DFT results

PBEsol predicts that SnGe5Si2 (space group P3m1) has a density of states within about 0.4 eV of the Fermi level of 0.076 states/eV per atom. SevenNet-l3i5 (machine-learned potential) predicts that SnGe₂Se₃(11-20) (space group P3m1, #156) (6.0 Å thick film) has a surface energy of 0.32 J/m². r²SCAN predicts that In₃PAs₂ (space group P3m1, #156) (remark: doubtful: it includes the strain energy of another functional's geometry) has a formation energy of -0.38 eV per atom. vdW-DF-cx predicts that a freestanding sheet of WMoS₄ (space group C2/m, #12) (2 ML) has a calculated band gap of 1.23 eV. As measured, WMoS4 (alloy, P63/mmc) has a band gap of 2.2 eV (1 layer, 300 K, scanning tunnelling spectroscopy). PET-MAD-S 1.6 (machine-learned potential) predicts that LuTaO₄ (space group Pc, #7) has a volume of 12.1 Å³ per atom. Experiment gives LuTaO4 (P2/c) a volume of 11.92 Å³/atom (diffraction). MACE-MPA-0 (machine-learned potential) predicts that Al₄AsP₃O₁₆ (space group I-4, #82) has an elastic constant C44 of 16.98 GPa, a highest zone-centre vibration of the computed cell of 1157 cm⁻¹, an energy of mixing from AlAsO4 and AlPO4 in the I-4 structure of 1.447 meV/atom, a Poisson's ratio (Hill average) of 0.141, a longitudinal speed of sound in a polycrystal of 4.886 km/s and a transverse speed of sound in a polycrystal of 3.158 km/s. HSE06 predicts that CdZnS₂(11-20) (space group R3m, #160) (3.9 Å thick film) has an electron affinity of 3.21 eV. PBE predicts that Al3BP4 (space group P-43m) has a density of 2.440 g/cm³, a mean distance to the nearest neighbour of 2.178 Å, a lattice constant a of 5.275 Å, a mean distance from B to its 4 nearest neighbours of 2.064 Å and a mean distance from Al to its 4 nearest neighbours of 2.367 Å. HSE06 predicts that a (001) film of PbTe (about 10 Å thick, with Sn for the outermost Pb) (remark: doubtful: the step to a band edge, which was taken from another method's bands, may not hold here) has an ionization potential of 4.49 eV. PBE gives the (11-20) surface of Si2CGe (space group P3m1) (8.6 Å film) (remark: doubtful: it includes the strain energy of another functional's geometry) a surface energy of 0.15 J/m². PET-MAD-S 1.6 (machine-learned potential) predicts that hexagonal Pd₂Ge has a volume of 15.1 Å³ per atom. LDA gives YInSc4N6 (space group Cmmm) a volume of 11.7 Å³ per atom. PBE0@PBE gives HfZrO₄(010) (space group P2₁/m, #11) (3.6 Å thick film) an ionization potential of 7.65 eV. PBEsol gives substitutional Mo in Ta (space group Im-3m, #229) (1 of 32 replaced) a substitution energy of -0.35 eV. r²SCAN gives a freestanding sheet of Mg₂ZnCl₆ an electron affinity of 2.71 eV. PBE gives K₄OI₂(100) (space group I4/mmm, #139) (8.0 Å thick film) an electron affinity of 1.98 eV. PBE gives the (11-20) surface of PtSeTe (space group P3m1) (7.8 Å film) a work function of 5.00 eV. HSE06@PBE gives MoSeTe (space group P-3m1, #164) a calculated band gap of 0.77 eV. LDA gives a freestanding sheet of Si₂CO₂ (space group I-4m2, #119) (2 ML) a calculated smallest direct gap of 2.734 eV. PBE+D3(BJ) gives a freestanding sheet of C a work function of 4.20 eV. LDA gives In₂AlPSb₂(010) (space group Cm, #8) (8.8 Å thick film) (remark: doubtful: it includes the strain energy of another functional's geometry) a surface energy of 0.62 J/m². PBE predicts that a neutral O vacancy (next to 1 Ir, 1 Ru and 1 W) in WRuIr2O8 (space group Cmmm) (24-atom cell, from the pure elements) has a formation energy of 3.37 eV. PET-MAD-S 1.6 (machine-learned potential) predicts that TlGaTe2 (space group I4/mcm) has a volume of 31.7 Å³ per atom. Measurements on TlGaTe2 (I4/mcm) find a volume of 30.48 Å³/atom (diffraction). LDA predicts that Mn₂AlB₂ MAB phase (space group Cmmm, #65) has a net magnetic moment of 0.15 μB per atom. PBEsol predicts that CdPbSeTe(11-20) (space group P3m1, #156) (4.6 Å thick film) has an ionization potential of 5.21 eV. PET-OMat-S (machine-learned potential) predicts that ZrPtGe2 (space group Pmn21) has a volume of 18.1 Å³ per atom. r²SCAN predicts that TaNb₃P₄ (space group C2, #5) has a mean distance from Nb to its 6 nearest neighbours of 2.539 Å and a mean distance from Ta to its 6 nearest neighbours of 2.537 Å. PBE predicts that the neutral Li interstitial in Pb₅S₄Se (space group C2/m, #12) (calculated in a cell of 30 atoms) has a calculated gap between filled and empty levels of 0.000 eV. PBE predicts that MgHgS₂(11-20) (space group R3m, #160) (8.3 Å thick film) has an ionization potential of 6.12 eV. PBE gives Br substituting for S (site 3 of 4) in a sheet of Hf3S4Se2 (1 in 12) a work function of 4.94 eV. r²SCAN+D3(BJ) gives a freestanding sheet of BiSbTe₃ (space group R3m, #160) (thickness 1 layer) (remark: doubtful) an ionization potential of 5.27 eV. PET-OMAD-S+D3(BJ) (machine-learned potential) predicts that Ca6N2BiSb (space group Fm-3m) has a bulk modulus of 65 GPa.